YInN₂ [P3̄m1, trigonal], constrained to the YScN₂ lattice
functional: PET-OMat-S (machine-learned potential)
lowest optical phonon at the zone centre (negative if imaginary): 67.26 cm⁻¹

GdPtBi [P42/mmc]
functional: LDA (VWN)
net magnetic moment: 2.36 μB per atom
experiment: GdPtBi (F-43m): saturation moment per atom 2.167 μB (single crystal, in a saturating field, 1.4 K, high-field magnetisation)

In4GaAlN6 [P3m1], +2% uniaxial strain along [11-20]
functional: LDA
lattice constant a: 3.371 Å
lattice constant c: 16.51 Å
density: 6.457 g/cm³
mean distance to the nearest neighbour: 2.017 Å
shortest distance from Al to its first shell of neighbours: 1.859 Å
longest distance from Al to its first shell of neighbours: 2.034 Å

LaYO₃ [P3̄m1, trigonal], (0001) plane strained biaxially by +2.4%
functional: LDA
calculated smallest direct gap: 3.584 eV